We ran r²SCAN on In2MgGeN4 [Pmm2] (with the lattice vectors of MgIn2SnN4) and found that its DOS within ~0.2 eV of EF is 0.060 states/eV per atom.

When ZnCa [Pm-3m] is calculated with HSE12s, the DOS within ~0.2 eV of EF is 0.522 states/eV per atom and the Fermi velocity averaged over the Fermi surface is 9.015 10⁵ m/s.

We ran HSE12s on Hf2TiSe3Te3 [P3m1] (remark: doubtful: the average over energy may be far from the value at the Fermi level itself, and can even change the other way) and found that its DOS within ~0.2 eV of EF is 0.168 states/eV per atom.

When Mg2CdTi [P4/mmm] is calculated with GGA-PBEsol, the DOS within ~0.2 eV of EF is 0.964 states/eV per atom and the Fermi velocity averaged over the Fermi surface is 3.045 10⁵ m/s.

When W2Pt4Ni3 [C2/m] (+2.4% uniaxial strain along [100], other dimensions held) is calculated with r²SCAN, the DOS within ~0.2 eV of EF is 0.454 states/eV per atom, the strain-induced change in total energy is 9.919 meV/atom and the axial stress under uniaxial loading (tensile positive) is 9.299 GPa.

We ran HSE03 on GdPd2Si2 [I4/mmm] and found that its DOS within ~0.2 eV of EF is 0.378 states/eV per atom, its spin polarization around the Fermi energy is -6.33 % and its maximum site-projected spin moment is 7.102 μB.

We ran r2SCAN-L on Sc5SeS4 [Immm] (under uniaxial strain of -1% in the [100] direction) and found that its DOS within ~0.2 eV of EF is 0.583 states/eV per atom.

When Sn2Rh [Fm-3m] is calculated with GGA-PBEsol, the DOS within ~0.2 eV of EF is 0.400 states/eV per atom, the Fermi velocity averaged over the Fermi surface is 8.087 10⁵ m/s, the shear modulus (VRH average) is 34.00 GPa, the Hill Young's modulus EH is 92.82 GPa, the second-order elastic constant C11 is 164.3 GPa and the second-order elastic constant C12 is 89.97 GPa.

When MoVTa [Imma] (+1.2% shear deformation between [010] and [001]) is calculated with GGA-PBEsol, the DOS within ~0.2 eV of EF is 0.471 states/eV per atom, the strain-induced change in total energy is 0.567 meV/atom and the τ_shear is 0.972 GPa.

When Pt4CuAl3 [P2/m] is calculated with r²SCAN, the DOS within ~0.2 eV of EF is 0.298 states/eV per atom, the shear modulus (VRH average) is 68.16 GPa, the Hill Young's modulus EH is 184.2 GPa, the Poisson's ratio (Voigt–Reuss–Hill average) is 0.351, the vL (polycrystal) is 4.670 km s⁻¹ and the speed of sound (shear waves, polycrystal) is 2.239 km s⁻¹.

When In2PdLaSi [I4mm] is calculated with r²SCAN, the DOS within ~0.2 eV of EF is 0.282 states/eV per atom.

We ran r²SCAN on C40 TiSi2 [P6222] (+1.5% uniaxial strain along [1-100]) and found that its DOS within ~0.2 eV of EF is 0.374 states/eV per atom, its strain-induced change in total energy is 3.096 meV/atom and its axial stress under uniaxial loading (tensile positive) is 4.591 GPa.

We ran vdW-DF2 on CdGaCuPt [F-43m] and found that its DOS within ~0.2 eV of EF is 0.308 states/eV per atom and its Fermi velocity averaged over the Fermi surface is 10.62 10⁵ m/s.

When Hf4Co3Au [Pm] (on the lattice of Hf4Pt3Au) is calculated with LDA, the DOS within ~0.2 eV of EF is 0.840 states/eV per atom.

When InNbF3 [Pm-3m] is calculated with r²SCAN, the DOS within ~0.2 eV of EF is 1.324 states/eV per atom.

We ran GGA-PBEsol on Mg2AlSi2 [Immm] (+1.6% uniaxial strain along [010]) and found that its DOS within ~0.2 eV of EF is 0.374 states/eV per atom, its strain-induced change in total energy is 1.835 meV/atom and its axial stress under uniaxial loading (tensile positive) is 1.860 GPa.

We ran GGA-PBEsol on Pt3S3TeSe2 [Cm] (+1.6% biaxial strain in (001), no Poisson relaxation) and found that its DOS within ~0.2 eV of EF is 0.162 states/eV per atom, its strain-induced change in total energy is 5.065 meV/atom and its mean in-plane stress (negative in compression) is 2.421 GPa.

Experimentally, Co (cubic close-packed (fcc), nanocrystalline, Fm-3m) has an ordered moment of 1.8 μB (film, 21.6 nm, for Co, 300 K, SQUID magnetometry). When Co [Fm-3m] (under uniaxial strain of -1% in the [001] direction) is calculated with r²SCAN, the DOS within ~0.2 eV of EF is 0.687 states/eV per atom, the Fermi velocity averaged over the Fermi surface is 5.364 10⁵ m/s, the spin polarization around the Fermi energy is -65.70 % and the maximum site-projected spin moment is 1.987 μB.

When Pd4Mo [R-3m] is calculated with WC, the DOS within ~0.2 eV of EF is 1.218 states/eV per atom.

We ran r²SCAN on CoNb4 [Ibam] and found that its DOS within ~0.2 eV of EF is 0.935 states/eV per atom.

We ran r²SCAN on TaCa3O6 [C2/m] and found that its DOS within ~0.2 eV of EF is 0.957 states/eV per atom.

When CoTi3Hf3SeS [P-6] (under biaxial strain of +0.8% in the (0001) plane) is calculated with GGA-PBEsol, the DOS within ~0.2 eV of EF is 0.602 states/eV per atom, the strain-induced change in total energy is 1.695 meV/atom and the mean in-plane stress (negative in compression) is 1.831 GPa.

When Mo2N [I41/amd] (+1.2% shear strain between [110] and [001]) is calculated with r²SCAN, the DOS within ~0.2 eV of EF is 0.666 states/eV per atom, the strain-induced change in total energy is 0.261 meV/atom and the τ_shear is 0.633 GPa.

When Pt3ZrSr2Sb4 [P-4m2] is calculated with GGA-PBEsol, the DOS within ~0.2 eV of EF is 0.447 states/eV per atom.

We ran GGA-PBEsol on CuUAs2 [P4/nmm] (under biaxial strain of +1.5% in the (001) plane) and found that its DOS within ~0.2 eV of EF is 1.676 states/eV per atom, its spin polarization around the Fermi energy is 80.70 %, its strain-induced change in total energy is 3.726 meV/atom and its mean in-plane stress (negative in compression) is 2.384 GPa.

We ran GGA-PBEsol on InPd7 [I4/mmm] (at 7.5 GPa) and found that its DOS within ~0.2 eV of EF is 1.216 states/eV per atom.

When MoZr2Mg [P4/mmm] (under uniaxial strain of +2.25% in the [001] direction) is calculated with LDA, the DOS within ~0.2 eV of EF is 1.029 states/eV per atom and the Fermi velocity averaged over the Fermi surface is 2.966 10⁵ m/s.

When AgNiRu2Co2 [Amm2] is calculated with r²SCAN, the DOS within ~0.2 eV of EF is 0.972 states/eV per atom, the spin polarization around the Fermi energy is 19.33 % and the maximum site-projected spin moment is 1.939 μB.

We ran AM05 on CoMoNb6 [Pmmm] and found that its DOS within ~0.2 eV of EF is 0.791 states/eV per atom.

We ran TPSS on Cr8Mo [I4/mmm] and found that its DOS within ~0.2 eV of EF is 0.679 states/eV per atom.

When Ni2PdB [Cmcm] (under biaxial strain of +1% in the (001) plane) is calculated with r²SCAN, the DOS within ~0.2 eV of EF is 0.608 states/eV per atom, the strain-induced change in total energy is 1.321 meV/atom and the mean in-plane stress (negative in compression) is 1.981 GPa.

When Hf2CAs [P63/mmc] (with the lattice vectors of Hf2CSb) is calculated with optPBE-vdW, the DOS within ~0.2 eV of EF is 0.580 states/eV per atom.